crystal & symmetry & case & functional & remark & result & experiment \\
\hline
ilmenite-type MnSnO$_{3}$ & - & biaxially strained by -1.5% in the (0001) plane & r2SCAN & - & lattice constant a 5.289 Å; lattice constant c 14.72 Å; density 6.192 g/cm³; mean distance to the nearest neighbour 2.050 Å; shortest distance from Mn to its first shell of neighbours 2.104 Å; longest distance from Mn to its first shell of neighbours 2.311 Å & unstrained MnSnO3 (R-3): a = 5.359, c = 14.505 Å (diffraction) \\
löllingite-type RuAs$_{2}$ & - & +2.4% biaxial strain in (001), no Poisson relaxation & PBEsol & - & energy relative to the unstrained cell 25.61 meV/atom; mean in-plane stress, positive in tension 9.954 GPa & - \\
MnPtNi$_{2}$ & No. 25 & biaxially strained by -2.4% in the (010) plane & PBEsol & - & computed band gap 0.00 eV & - \\
rhombohedral BiAlO3 & R3c & -2.4% uniaxial strain along [0001] & PBEsol & - & mean transverse strain 0.321 % & - \\
Ti$_{2}$MoVSi$_{4}$ & No. 47 & - & r2SCAN & - & computed band gap 0.00 eV & - \\
Li$_{4}$FeF$_{7}$ & No. 216 & - & PBE & without LO-TO splitting & top optical phonon 641 cm⁻¹ & - \\
PbSi$_{11}$ & No. 156 & - & SevenNet-l3i5 (machine-learned potential) & - & volume 22.2 Å³ per atom & - \\
zinc-blende BP & F-43m & - & PET-MAD-S 1.6 (machine-learned potential) & - & shear modulus (Hill average) 155.8 GPa; Young's modulus (Hill average) 357.3 GPa; elastic constant C11 332.1 GPa; elastic constant C12 86.95 GPa; elastic constant C44 182.9 GPa; Poisson's ratio (Hill average) 0.147 & shear modulus = 157 GPa (polycrystal, derived from nanoindentation modulus and X-ray bulk modulus), Young's modulus = 324 GPa, C11 = 315 GPa (zincblende), C12 = 100 GPa (zincblende, 298 K, Brillouin scattering), C44 = 160 GPa (zincblende, 298 K, Brillouin scattering), Poisson's ratio = 0.19 \\
ZrVCu$_{6}$ & No. 25 & - & MACE-MPA-0 (machine-learned potential) & - & lowest optical phonon at the zone centre (negative if imaginary) 102.9 cm⁻¹ & - \\
Au$_{3}$InBi & No. 10 & biaxially strained by -1% in the (001) plane & PBEsol & doubtful: the k-mesh, or the interpolation on it, may be too coarse & density of states within about 0.2 eV of the Fermi level 0.328 states/eV per atom & - \\
Co$_{2}$ZrSi$_{2}$ & No. 139 & +3% strain along [001], no Poisson relaxation & PBE & - & density of states within about 0.2 eV of the Fermi level 0.520 states/eV per atom; energy relative to the unstrained cell 11.49 meV/atom; uniaxial stress, positive in tension 8.961 GPa & - \\
Hf$_{4}$TiGeSi$_{2}$O$_{16}$ & No. 115 & - & PBE & - & computed smallest direct gap 4.209 eV & - \\
HfZrTi$_{2}$O$_{8}$ & No. 25 & - & r2SCAN+D3(BJ) & - & computed band gap 2.70 eV & - \\
NaLi$_{2}$Sb & No. 225 & - & PBEsol & - & computed band gap 0.67 eV & - \\
BiGaS$_{3}$ & No. 161 & - & r2SCAN & - & mean electron mass 1.28 electron masses & - \\
double perovskite Ba$_{2}$CoO$_{6}$W & - & -0.75% biaxial strain in the (001) plane & r2SCAN+rVV10 & - & net moment 0.30 μB per atom & unstrained Ba2CoO6W (Fm-3m): saturation moment per atom = 0.21 μB (in a saturating field, 1.6 K, pulsed-field magnetization) \\